crystal; symmetry; case; measured; functional; volume [Å^3/atom]
1T-niobium diselenide; -; uniaxial strain ∥ [112̄0]: +2.4%; unstrained NbSe2 (P-6m2): volume = 22.24 Å³/atom (diffraction); GFN1-xTB (tight binding); 17.5
Pt₂NiCuAl₆; Amm2; -; -; EAM (force field); 15.1
SnGe₂C₃Si₂; P1; ε_biax = +1.2% in the (001) plane; -; PBEsol; 14.5
Sc₄CoAg₃; P4/mmm; -; -; PET-OMat-S (machine-learned potential); 19.0
RuIr3O8; Immm; -; -; PET-MAD-S 1.6 (machine-learned potential); 10.6
Ca₂TaPt₄Si₃; P4̄m2; -; -; optB88-vdW; 18.3
GdZn₂Ge₂; I4/mmm; -; -; PBEsol; 18.3
HgZnSeTe; R3m; -; -; r2SCAN; 29.0